crystal & space group & case & functional & remark & result & observed \\
\hline
InGa$_4$Sb$_5$ & R3m, No. 160 & - & PET-OMAD-S+D3(BJ) (machine-learned potential) & - & volume per atom 28.6 Å³ per atom & - \\
InGa2Al2As5 & R3m & (11-20) surface, 4.1 Å film & PET-OMat-S (machine-learned potential) & - & E$_{surf}$ 0.46 J/m² & - \\
B1 lead(II) selenide & - & (001) surface, film thickness 15.6 Å & PBE & - & VBM depth below vacuum 4.54 eV & - \\
cubic indium(III) phosphide & F$\bar{4}$3m, No. 216 & Pb atom occupying an In lattice site, substituted fraction x = 1/27 & RPBE & doubtful: it includes the strain energy of another functional's geometry & ΔE$_{sub}$ 1.27 eV & - \\
Pb$_2$SSe & R$\bar{3}$m, No. 166 & (11$\bar{2}$0) surface, film thickness 4.3 Å & PBE & - & electron affinity (EA) 3.16 eV & - \\
Pt$_3$SSe$_3$Te$_2$ & P3m1, No. 156 & - & PBE+D3(BJ) & - & DOS near E$_F$ (about ±0.4 eV) 0.313 states/eV per atom & - \\
cobalt monoaluminide (CoAl) & R$\bar{3}$m, No. 166 & (10$\bar{1}$0) surface, film thickness 4.6 Å & PBE & doubtful: it includes the strain energy of another functional's geometry & E$_{surf}$ 1.73 J/m² & - \\
L10 NiFe & P4/mmm, No. 123 & (110) surface, film thickness 5.2 Å & LDA & - & work function 4.64 eV & - \\
RhCo & R$\bar{3}$m, No. 166 & - & LDA & - & DOS near E$_F$ (about ±0.2 eV) 1.383 states/eV per atom; average v$_F$ 3.363 10⁵ m/s; spin polarisation near the Fermi level -12.41 %; largest on-site spin moment 1.555 μB & - \\
Sr$_3$Ti$_2$RuO$_9$ & P$\bar{3}$m1, No. 164 & - & PBEsol & - & polycrystalline shear wave velocity 4.341 km/s; elastic Debye temperature θ$_D$ 631.1 K & - \\
GaAlAsSb & R3m, No. 160 & neutral Al vacancy defect, supercell size: 28 atoms, reference: pure elements & PET-MAD-S 1.6 (machine-learned potential) & - & formation energy 3.37 eV & - \\
rock-salt RbH & Fm-3m & (110) surface, 10.5 Å film & revPBE+D3(BJ) & - & theoretical electronic band gap 2.37 eV & bulk RbH (Fm-3m): band gap = 4.91 eV (powder, optical transmission) \\
zinc-blende CdTe & F-43m & neutral Te interstitial, 32-atom cell, Cd-rich & r2SCAN+D3(BJ) & doubtful: it includes the strain energy of another functional's geometry & formation energy 2.48 eV & - \\
PtPdSe$_2$S$_2$ & P2$_1$/c, No. 14 & neutral antisite Pt on the Pd sublattice, 24-atom simulation cell & LDA & - & mean outward NN displacement Δr around the defect 0.000 angstrom; maximum atomic displacement in the host lattice 0.020 angstrom & - \\
hafnium oxysulfide (HfOS) & P2$_1$3, No. 198 & - & PBEsol & - & volume per atom 15.0 Å³ per atom & - \\
KLaSn2O6 & P4/mmm & - & SevenNet-0 (machine-learned potential) & - & volume per atom 13.8 Å³ per atom & - \\